ZnSiO3 (Ibam, orthorhombic)
functional: DFT (PBEsol)
maximum zone-centre vibrational frequency of the computational cell: 1106 cm^-1

(010) Ga2AlP3 surface (Imm2, orthorhombic), 5.8 Å film
functional: PET-OMat-S (machine-learned potential)
surface formation energy: 0.78 J/m^2

(11-20) wurtzite MgTe surface, 4.6 Å film
functional: DFT (PBEsol)
mean nearest-neighbor separation: 2.729 Å
slab thickness d between the centres of the outermost atoms: 2.731 Å
minimum interatomic distance: 2.729 Å

FeB-type HfSi (Pnma), (100) surface, 13.7 Å film
functional: DFT (PBE)
WF: 2.76 eV

zinc-blende CdSe (F-43m)
functional: BLYP
average volume per atom: 30.7 Å³/atom
observed: CdSe (P63mc): volume 28.05 Å³/atom (diffraction)

Co2NiSi6 (Immm), neutral Si vacancy (4-fold site), 36-atom cell, from the pure elements
functional: PET-OMat-S (machine-learned potential)
E_f: 1.81 eV

LuGaO3 (R3c, rhombohedral)
functional: MACE-MPA-0 (machine-learned potential)
elastic constant C44: 64.47 GPa
maximum zone-centre vibrational frequency of the computational cell: 615.5 cm^-1
Voigt-Reuss-Hill Poisson ratio ν_VRH: 0.308
longitudinal wave velocity of the polycrystalline aggregate: 5.351 km s⁻¹
transverse elastic wave velocity in the polycrystal: 2.820 km s⁻¹
elastic-constant Debye temperature TD: 414.9 K

Ga5P3As2 (I-4m2), (100) surface, 7.9 Å film
functional: DFT (PBE)
EA: 3.99 eV

CuGaO2 (R3m)
functional: rev-vdW-DF2
lattice constant a: 3.104 Å
lattice parameter c: 33.92 Å
density: 5.817 g/cm³
mean nearest-neighbor separation: 1.902 Å
mean interlayer spacing ⟨d⟩: 11.31 Å
observed: CuGaO2 (R-3m): density 6.034 g/cm³ (X-ray)

ordered Zr0.5Ti0.5Se1.5Te0.5 (Pm, monoclinic)
functional: PBE+D3(BJ)
density of states within about 0.2 eV of the Fermi energy: 0.293 states/eV per atom

(100) Ga3P2As surface (Imm2, orthorhombic), 7.8 Å film
functional: PBEsol+D3
E_vac − E_VBM: 5.20 eV

ordered Sb2Se1.5Te1.5 (Pm, monoclinic), nanosheet, 2 layers
functional: DFT-LDA
remark: doubtful: the k-points may have missed a band edge, or a crossing of bands
EA: 4.11 eV

(110) beta-MoNi4 surface, 4.1 Å film
functional: DFT (PBE)
density of states within about 0.2 eV of the Fermi energy: 1.440 states/eV per atom

W (Im-3m), (110) surface, 6.8 Å film
functional: DFT (PBE)
WF: 4.81 eV
observed: work function 5.25 eV ((110) face, clean surface)

(10-10) TiMoN2 surface (P-3m1, trigonal), 9.9 Å film
functional: DFT (PBEsol)
WF: 4.40 eV

Sb2SSeTe (R3m), sheet, 2 layers
functional: DFT-LDA
remark: doubtful
E_vac − E_VBM: 5.93 eV

(110) rock-salt BaS surface (Fm-3m, cubic), 11.2 Å film
functional: DFT (PBEsol)
surface formation energy: 0.73 J/m^2

ordered Zn0.5Cd0.5Te0.5Se0.5 (Pmm2, orthorhombic)
functional: PET-MAD-S 1.6 (machine-learned potential)
maximum zone-centre vibrational frequency of the computational cell: 186.8 cm^-1
Cd2TeSe–Zn2TeSe mixing energy (P-4m2 endmembers as reference): 11.44 meV/atom

ordered W0.5Mo0.5Si2 (Cmme, orthorhombic), neutral tungsten vacancy, 36-atom cell, from the pure elements
functional: DFT (PBEsol)
E_f: 3.41 eV

(11-20) HfWC surface (P3m1, trigonal), 6.2 Å film
functional: DFT (PBE)
WF: 3.45 eV

TiVGe4 (F222), neutral Ti vacancy, 36-atom cell
functional: r²SCAN+SOC
density of states within about 0.4 eV of the Fermi energy: 0.427 states/eV per atom

NaZnP (P4/nmm), neutral Zn-on-Na antisite, 24-atom cell
functional: DFT (PBEsol)
mean outward NN displacement Δr around the defect: -0.031 Å
max. displacement of host atoms: 0.041 Å

ordered ZnS0.5Se0.5 (P3m1, trigonal), aluminum-for-zinc substitution (next to 1 S and 3 Se), 1 in 18
functional: r2SCAN meta-GGA
remark: doubtful
ΔE_sub: 1.25 eV

HfNCl (Pmmn), sheet, 2 layers
functional: PBE+D3(BJ)
calculated band gap: 2.15 eV
observed: bulk HfNCl (β, R-3m): band gap 3.5 eV (indirect, approximate)

(110) VAu4 surface (I4/m, tetragonal), 4.6 Å film
functional: DFT (PBEsol)
remark: doubtful: it includes the strain energy of another functional's geometry
surface formation energy: 1.63 J/m^2

MoS2, nanosheet
functional: HSE06@PBE
calculated largest gap near EF: 2.256 eV
calculated gap between the highest occupied and lowest unoccupied levels: 2.256 eV

(110) ZnTe surface, 13.1 Å film
functional: WC
E_vac − E_VBM: 5.21 eV
observed: ionisation energy 5.75 eV ((110) face)

MgGeAs2 (Pna21), (010) surface, 4.2 Å film
functional: PBE+D3(BJ)
calculated direct band gap: 1.318 eV

BaNi2Bi2O8 (R-3, rhombohedral)
functional: r2SCAN meta-GGA
magnetization M: 0.13 μB/atom

MoAsI (P63mc, hexagonal), neutral iodine-on-arsenic antisite defect, 24-atom cell
functional: DFT-LDA
calculated gap between the highest occupied and lowest unoccupied levels: 0.000 eV

MnP-type PdSi (Pnma), (001) surface, 12.2 Å film
functional: DFT (PBE)
density of states within about 0.2 eV of the Fermi energy: 0.394 states/eV per atom

(110) Ge2N2O surface (Cmc21, orthorhombic), 19.7 Å film
functional: optB86b-vdW
E_vac − E_VBM: 6.70 eV